Compound  Symmetry  Case  Theory  Remark  Work function [eV]  experiment
NbWS$_{2}$Se$_{2}$  Cm  sheet, 1L  PBE+D3(BJ)  doubtful  5.8  -
WAs$_{2}$ (tungsten diarsenide)  C2/m  (100) face, thickness t = 4.0 Å  DFT (PBEsol)  -  4.6  -
TiTaCN(11$\bar{2}$0) surface  R3m  thickness t = 4.6 Å  DFT (PBEsol)  -  4.0  -
YCI  -  neutral missing yttrium atom in a sheet, periodic cell with 24 atoms  DFT (LDA)  doubtful  5.3  -
CrB-type nickel monoboride(001) surface  -  thickness t = 5.9 Å  DFT (PBE)  -  5.1  -
YSc$_{2}$N$_{3}$(10$\bar{1}$0) surface  P$\bar{3}$m1  thickness t = 8.4 Å  DFT (LDA)  -  3.9  -
Sr$_{2}$Bi(100) surface  I4/mmm  thickness t = 7.5 Å  DFT (PBEsol)  -  2.7  -
CaB$_{6}$ (calcium hexaboride)  Pm$\bar{3}$m  (110) face, thickness t = 5.9 Å  DFT (PBEsol)  doubtful  5.1  CaB6 (Pm-3m): work function = 2.95 eV (polycrystal, thermionic emission)
orthorhombic iridium monosilicide(001) surface  -  thickness t = 6.3 Å  revPBE  -  4.7  IrSi (Pnma): work function = 5.08 eV (photoemission in UHV)
rhombohedral GeBiSbTe4  #160  freestanding sheet, 2 monolayers  optB88-vdW  doubtful  4.5  -
SrAl$_{2}$Si$_{2}$(10$\bar{1}$1) surface  P$\bar{3}$m1  thickness t = 13.0 Å  PBE+D3(BJ)  -  3.5  -
orthorhombic K2PbPCl(100) surface  #65  9.8 Å thick  DFT (r2SCAN)  doubtful  2.8  -
beta-LiPb(110) surface  Pm$\bar{3}$m  thickness t = 12.4 Å  DFT (PBEsol)  -  3.7  -
PtNiGeSi  -  (010) film, approximately 12 Å thick, with Ru on the outermost Pt sites  WC  -  4.5  -
CSi$_{3}$(11$\bar{2}$0) surface  R3m  thickness t = 9.9 Å  DFT (PBEsol)  -  4.7  -
ordered InTe$_{0.5}$Se$_{0.5}$  -  arsenic-on-tellurium substitution in a sheet, 1 out of 9  DFT (r2SCAN)  doubtful  5.5  -
Ru (ruthenium metal)  Fm$\bar{3}$m  (110) face, thickness t = 8.0 Å  DFT (PBE)  -  4.3  Ru (hcp, P63/mmc): work function = 4.71 eV (298 K)
Mg$_{2}$SiSe$_{6}$S  R3  sheet, thickness of 2 layers  DFT (LDA)  doubtful  5.3  -
WMo  Imma  (001) surface, 4.4 Å film  DFT (PBEsol)  -  4.6  -
HfB$_{2}$ (hafnium diboride)  -  (11-20) film, with a thickness of about 8 Å  WC  -  4.3  -
CoNiGeSi$_{3}$  -  (11-20) film, with a thickness of about 8 Å  DFT (r2SCAN)  -  5.0  -
ordered Ta$_{0.5}$Nb$_{0.5}$C(110) surface  P4/mmm  thickness t = 6.6 Å  DFT (r2SCAN)  -  3.4  -
hcp nickel(10$\bar{1}$0) surface  -  thickness t = 12.7 Å  DFT (PBEsol)  -  5.1  Ni (fcc, Fm-3m): work function = 5 eV (photoelectric)
orthorhombic platinum silicide(001) surface  -  thickness t = 6.0 Å  DFT (PBEsol)  -  4.8  PtSi (Pnma): work function = 5.4 eV (300 K)